Crystal, Symmetry, Case, measured, Method, Remark, Result
Hf1 O8 Si2 Sn1, Cmm2, "oxygen-site nitrogen (N(O)) (site 4 of 4), substituted fraction x = 1/16", -, DFT-PBE, -, lattice constant a 6.382 Å; lattice constant b 6.430 Å; lattice constant c 6.016 Å; mean distance from the doped site to its 3 nearest neighbours 1.975 Å; change in volume per atom 0.357 %
La1 Nb1 O4(001) surface, I4_1/a, 8.6-Å-thick slab, "La1 Nb1 O4 (C2/c): optical gap = 4.35 eV (from a fit that allows for excitons, at an unstated temperature, by diffuse reflectance, on a powder)", PBE0@PBE, -, calculated band gap 6.70 eV
GaAl5N6, -, "(10-10) film, about 9 Å thick ({11-20} on the underlying hexagonal axes)", -, DFT-PBEsol, -, ionization potential 5.89 eV
Bi2Sb2STe5, P1, "neutral Te vacancy (site 1 of 5), 30-atom cell", -, HSE06@PBE, -, calculated widest gap near the Fermi level 0.382 eV; calculated gap between filled and empty levels 0.382 eV
C2 Hf1 Si1(11-20) surface, P3m1, 5.0-Å-thick slab, -, PW91, -, calculated band gap 0.47 eV
As1 Ga1, -, "(10-10) slab, ca. 10 Å thick, outermost arsenic exchanged for antimony", -, DFT-PBEsol, -, calculated band gap 0.20 eV
ordered Sc0.8In0.2N(110) surface, I4/mmm, 9.1-Å-thick slab, -, DFT-PBE, -, electron affinity 2.95 eV
tetragonal SnF2(001) surface, -, 8.2-Å-thick slab, -, DFT-PBE, -, electron affinity 1.72 eV
C3 Ta2 V1(001) surface, Immm, 18.3-Å-thick slab, -, DFT (LDA), -, surface energy 4.03 J/m²
ferroelectric LiTaO3(11-20) surface, R3c, 7.7-Å-thick slab, bulk LiTaO3 (R3c): smallest direct gap = 4.9 eV (298 K), PW91, -, calculated smallest direct gap 2.959 eV
Bi1 Na1 S2, Fdd2, -, -, MACE-MPA-0 (machine-learned potential), -, volume 24.5 Å³ per atom
ordered Hf0.75Zr0.25SSe, Pm, "2D sheet, layer count 1", -, DFT-HSE06, -, electron affinity 4.95 eV
B2 Mg1 O6 Sr2, C2/m, -, "a = 9.046, b = 5.158, c = 6.103 Å (single crystal, 113 K, single-crystal X-ray diffraction, on the paper's own axes)", DFT-PBE, -, lattice constant a 9.125 Å; lattice constant b 5.191 Å; lattice constant c 6.197 Å; density 4.094 g/cm³; mean distance to the nearest neighbour 1.674 Å; mean distance from Mg to its 6 nearest neighbours 2.116 Å
In3GaSb4, P-43m, -, -, DFT (LDA), doubtful, shear modulus (Hill average) 16.13 GPa; Young's modulus (Hill average) 43.56 GPa; highest zone-centre vibration of the computed cell 190.7 cm⁻¹; Poisson's ratio (Hill average) 0.350; Vickers hardness (empirical estimate) 2.435 GPa; longitudinal speed of sound in a polycrystal 3.473 km/s
InAlO3, P63/mmc, "neutral Al vacancy, 30-atom cell", -, DFT-PBE, -, calculated widest gap near the Fermi level 2.156 eV; calculated gap between filled and empty levels 0.000 eV
Na3Sn, I4/mmm, -, -, DFT-PBEsol, -, energy of formation -0.15 eV per atom